rocksalt yttrium antimonide by DFT (LDA) => mean density of states in a window of roughly ±0.2 eV centred on EF 0.147 states/eV per atom
WGeSi [Cmmm], +2.4% biaxial strain in the (001) plane by DFT-r2SCAN => mean density of states in a window of roughly ±0.2 eV centred on EF 0.185 states/eV per atom
La2Au2GeIn [P3m1] by DFT-PBEsol => mean density of states in a window of roughly ±0.2 eV centred on EF 0.710 states/eV per atom
PtFe [R-3m], +4.5% shear strain between [0001] and [1-100] by DFT (LDA) => mean density of states in a window of roughly ±0.2 eV centred on EF 0.852 states/eV per atom, mean magnitude of the group velocity on the Fermi surface 4.162 10⁵ m/s, spin polarization P close to the Fermi level -32.57 %, largest local spin magnetic moment μ_spin 2.714 Bohr magnetons, E_strained − E_unstrained 7.403 meV/atom, σ_shear 3.822 GPa; vs measured: unstrained PtFe (P4/mmm): ordered moment = 2.8 μB (for Fe)
HfRhGe [P-62m] by DFT-r2SCAN => mean density of states in a window of roughly ±0.2 eV centred on EF 0.572 states/eV per atom
NaCl-type iron mononitride by DFT-PBE (remark: not the ground state; doubtful) => mean density of states in a window of roughly ±0.2 eV centred on EF 1.309 states/eV per atom, largest local spin magnetic moment μ_spin 1.988 Bohr magnetons
Ni3Fe4 [C2/m] by DFT-PBE => mean density of states in a window of roughly ±0.2 eV centred on EF 1.036 states/eV per atom, spin polarization P close to the Fermi level -45.24 %, largest local spin magnetic moment μ_spin 2.570 Bohr magnetons
Hf3CoPd2Ge3 [Amm2], +2.25% shear strain between [010] and [100] by DFT-PBE => mean density of states in a window of roughly ±0.2 eV centred on EF 0.590 states/eV per atom, E_strained − E_unstrained 2.348 meV/atom, σ_shear 2.021 GPa
TiNiGe2Si2 [C2] by PW91 => mean density of states in a window of roughly ±0.2 eV centred on EF 0.528 states/eV per atom
InPN2 [P3m1] by DFT-PBEsol => mean density of states in a window of roughly ±0.2 eV centred on EF 0.231 states/eV per atom, mean magnitude of the group velocity on the Fermi surface 4.842 10⁵ m/s
ordered Ta0.5Nb0.5C [P-6m2] by DFT-PBEsol => mean density of states in a window of roughly ±0.2 eV centred on EF 0.210 states/eV per atom
NaAu2 [Fd-3m], at 2.5 GPa by PW91 => mean density of states in a window of roughly ±0.2 eV centred on EF 0.232 states/eV per atom, GH 36.47 GPa, Young's modulus (Voigt–Reuss–Hill average) 97.10 GPa, elastic stiffness constant C11 130.8 GPa, elastic stiffness constant C12 78.56 GPa, elastic stiffness constant C44 45.59 GPa
CrB-type strontium monosilicide [Cmcm] by DFT-PBE => mean density of states in a window of roughly ±0.2 eV centred on EF 0.377 states/eV per atom, polarization-averaged intraband plasma energy 2.505 eV, bulk resistivity × MFP, directional mean 35.89 10⁻¹⁶ Ω m²
Ta3Zr2NbN3 [Cm], +0.5% biaxial strain in the (001) plane by DFT-PBE => mean density of states in a window of roughly ±0.2 eV centred on EF 0.334 states/eV per atom
Ti2SiGe3 [P3m1] by DFT (LDA) => mean density of states in a window of roughly ±0.2 eV centred on EF 0.453 states/eV per atom
MnFe2 [Fmmm] by DFT-r2SCAN => mean density of states in a window of roughly ±0.2 eV centred on EF 0.773 states/eV per atom, mean magnitude of the group velocity on the Fermi surface 3.644 10⁵ m/s, spin polarization P close to the Fermi level 47.71 %, largest local spin magnetic moment μ_spin 2.432 Bohr magnetons
tungsten digermanide [I4/mmm], on the lattice of WSi2 by DFT-PBE => mean density of states in a window of roughly ±0.2 eV centred on EF 0.191 states/eV per atom, mean magnitude of the group velocity on the Fermi surface 4.881 10⁵ m/s
ordered GaP0.5Sb0.5 [P3m1], +2% biaxial strain in the (0001) plane, other dimensions held by DFT-PBE => mean density of states in a window of roughly ±0.2 eV centred on EF 0.065 states/eV per atom, E_strained − E_unstrained 7.846 meV/atom, average in-plane normal stress (+ tensile, − compressive) 2.500 GPa
YScV2O6 [P-3m1], no spin by DFT-r2SCAN => mean density of states in a window of roughly ±0.2 eV centred on EF 0.930 states/eV per atom
HfTaV2Si4 [Pmmm] by DFT-PBEsol (remark: doubtful: the average over energy may be far from the value at the Fermi level itself, and can even change the other way) => mean density of states in a window of roughly ±0.2 eV centred on EF 0.588 states/eV per atom
MoNbSe4 [P-6m2] by DFT (LDA) => mean density of states in a window of roughly ±0.2 eV centred on EF 0.473 states/eV per atom
Ti3GeS4O [P-6m2] by DFT-PBEsol => mean density of states in a window of roughly ±0.2 eV centred on EF 0.691 states/eV per atom
rocksalt hafnium carbide, -3% biaxial strain in the (001) plane by DFT-r2SCAN => mean density of states in a window of roughly ±0.2 eV centred on EF 0.122 states/eV per atom
Pt3PdGeSi3 [Pm], +3% biaxial strain in the (100) plane, other dimensions held by revTPSS => mean density of states in a window of roughly ±0.2 eV centred on EF 0.290 states/eV per atom
Pb2TiRuO6 [P4/mmm] by MS2 => mean density of states in a window of roughly ±0.2 eV centred on EF 0.418 states/eV per atom
LuCu2Si2 [I4/mmm] by MS2 => mean density of states in a window of roughly ±0.2 eV centred on EF 0.190 states/eV per atom
NaSr2OsS6 [Fm-3m], at 6 GPa by DFT-PBEsol => mean density of states in a window of roughly ±0.2 eV centred on EF 0.754 states/eV per atom
Mn6In2CN [P4/mmm], -0.5% biaxial strain in the (001) plane by DFT-PBEsol => mean density of states in a window of roughly ±0.2 eV centred on EF 0.798 states/eV per atom, spin polarization P close to the Fermi level -28.77 %, largest local spin magnetic moment μ_spin 1.226 Bohr magnetons, E_strained − E_unstrained 1.019 meV/atom, average in-plane normal stress (+ tensile, − compressive) -2.508 GPa
Fe3Co3Pt2 [Pmmm], +2.25% uniaxial strain along [100], other dimensions held by rSCAN => mean density of states in a window of roughly ±0.2 eV centred on EF 0.740 states/eV per atom, spin polarization P close to the Fermi level -63.97 %, largest local spin magnetic moment μ_spin 3.077 Bohr magnetons
IrNiSi2 [Pmn21], +1.5% shear strain between [100] and [001] by DFT-PBEsol => mean density of states in a window of roughly ±0.2 eV centred on EF 0.174 states/eV per atom, E_strained − E_unstrained 1.097 meV/atom, σ_shear 1.780 GPa
Ca2PbH6 [P-3m1] by DFT-PBEsol (remark: doubtful) => mean density of states in a window of roughly ±0.2 eV centred on EF 0.068 states/eV per atom
InBNSb [Cm], at 0.5 GPa by r2SCAN+rVV10 => mean density of states in a window of roughly ±0.2 eV centred on EF 0.308 states/eV per atom, mean magnitude of the group velocity on the Fermi surface 7.232 10⁵ m/s